Computed values

According to DFT-PBEsol, Ag-site Li (4-fold site) in Al2Ag2La (space group Cmme) (sublattice concentration 1/12) has a substitution energy of 0.5 eV. According to DFT (LDA), a thin (110)-oriented layer of AgPdSr2 (t ≈ 13 Å, outermost Ag atoms replaced with Li) has a work function of 1.7 eV. According to GAM, a (010) film of Y2CuTe (about 11 Å thick (on the ordered crystal's own axes), with Se for the outermost Te) has a work function of 3.7 eV. According to PET-OMAD-S (machine-learned potential), Hg2GeTe4 (space group C2) has a volume of 32 Å³/atom. According to DFT-PBEsol, HfZrIr2Sn2 (space group Pmn21) has a volume of 19 Å³/atom. According to EV93, a 2D sheet of AlSiTe (space group R-3m) (1 monolayer) has a calculated smallest direct gap of 2.013 eV. According to AK13, Sn2Pb3MgS6 (space group P3m1) has a calculated widest gap near the Fermi level of 0.988 eV and a calculated gap between filled and empty levels of 0.988 eV. According to DFT (LDA), a neutral Ni vacancy (site 3 of 4) in Mg3Ni8Sn (space group Cm) (36-atom cell, from the pure elements) (remark: doubtful: it includes the strain energy of another functional's geometry) has a defect formation energy of 1.4 eV. According to DFT-r2SCAN, the (11-20) surface of LaSnSbO6 (space group P312) (5.3 Å film) has a mean distance to the nearest neighbour of 1.974 Å, a distance between the film's outermost nuclei of 4.504 Å and a shortest distance between two atoms of 1.872 Å. At the DFT-PBEsol level, Pt6FeV2(10-10) surface (space group P-62m) (t_film = 6.4 Å) (remark: not the ground state; doubtful: the cells may be in different spin or electronic states, so their differences needn't come from the stated change) shows a density of states within about 0.2 eV of the Fermi level of 0.977 states/eV per atom, a spin polarisation near the Fermi level of -10.36 % and a largest spin moment on one atom of 3.163 μB. According to DFT-r2SCAN, a neutral Ge-on-Si antisite defect (site 3 of 7) in ordered Sn0.25Ge0.3125Si0.4375 (space group Cm) (32 atoms/cell) has a density of states within about 0.4 eV of the Fermi level of 0.052 states/eV per atom. At the DFT-r2SCAN level, a neutral Ga-on-Ag antisite defect in Ga2AgLa2 (space group C2/m) (30 atoms/cell) shows a density of states within about 0.4 eV of the Fermi level of 0.715 states/eV per atom. According to DFT-HSE06, As-site Sn (site 4 of 4) in ordered In0.6Al0.4P0.2As0.8 (space group Imm2) (sublattice concentration 1/20) (remark: doubtful) has a net spin moment of the cell of 1 μB. At the PBEsol+D3 level, a thin (110)-oriented layer of AuBa2Sb (with a thickness of about 12 Å, orientation given in the ordered crystal's own axes) shows an electron affinity of 2.6 eV. At the DFT-HSE06 level, a neutral In-on-Rh antisite defect in InRh2Mg (space group P4/mmm) (32 atoms/cell) shows a density of states within about 0.4 eV of the Fermi level of 0.192 states/eV per atom. At the DFT-HSE06 level, the (100) surface of CuMoO4-III (space group P-1) (4.6 Å film) (remark: not the ground state) shows an electron affinity of 4.2 eV. According to DFT-HSE06, ZnCaO2(10-10) surface (space group P3121) (t_film = 11.0 Å) has a surface energy of 1.0 J/m2. At the r²SCAN+rVV10 level, V5Ti(110) surface (space group C2/m) (t_film = 3.6 Å) (remark: doubtful: it includes the strain energy of another functional's geometry) shows a surface energy of 2.9 J/m2. In experiments on undoped AgGaSe2 (I-42d), the band gap is 1.83 eV. According to DD-RSH-CAM, Nb substituting for Ga in chalcopyrite AgGaSe2 (space group I-42d) (1 in 8) (remark: doubtful) has a calculated widest gap near the Fermi level of 0.978 eV. According to HSEsol, a thin (100)-oriented layer of PdNb (thickness t ≈ 9 Å (ordered-cell indices), V substitution at the outermost Nb sites) has a net moment of 0.4 μB/atom. At the AK13 level, CrScNa2O4 (space group P2/m) shows a calculated widest gap near the Fermi level of 2.425 eV and a calculated gap between filled and empty levels of 2.425 eV. According to r²SCAN+D3(BJ), ordered In0.5Al0.5Sb(010) surface (space group Cm) (t_film = 5.6 Å) (remark: doubtful) has a density of states within about 0.2 eV of the Fermi level of 0.358 states/eV per atom. According to DD-RSH-CAM, a neutral vanadium-on-Ag antisite defect in V2FeAg2RbO8 (space group P-3) (42 atoms/cell) (remark: not the ground state; doubtful) has a calculated widest gap near the Fermi level of 2.181 eV. According to DFT-r2SCAN, SnSe (space group P21/m) has a mean electron mass of 0.19 m_e. According to MS-PBEl, Na2CdSTe (space group P3m1) has a mean electron mass of 0.15 m_e. According to BEEF-vdW, RhV(100) surface (space group Cmmm) (t_film = 17.3 Å) (remark: doubtful: it includes the strain energy of another functional's geometry) has a surface energy of 2.8 J/m2. At the DFT (LDA) level, chalcopyrite SnMgSb2(110) surface (t_film = 4.6 Å) shows an electron affinity of 4.3 eV. According to DFT-PBEsol, a neutral Fe-on-Pt antisite defect (site 4 of 4) in Pt9FeZr2 (space group P4/mmm) (supercell size: 24 atoms, reference: pure elements) (remark: not the ground state) has a defect formation energy of 0.6 eV. At the DFT-HSE06 level, a neutral Ge monovacancy in GeSi5 (space group P2) (48 atoms/cell) shows a calculated gap between filled and empty levels of 0.077 eV. According to DFT (LDA), Sc5SiS4(110) surface (space group I4/m) (t_film = 11.6 Å) has a work function of 3.1 eV. According to DFT-r2SCAN, a neutral Cu monovacancy (next to 3 Al, 1 Co, 3 Cu and 4 Hf) in Al2Cu3CoHf2 (space group P3m1) (32 atoms/cell) has a mean outward shift of the defect site's first shell of neighbours of -0.037 Å and a largest shift of a host atom of 0.200 Å. At the MEAM (force field) level, Fe3Mn (space group P4/mmm) shows a volume of 12 Å³/atom.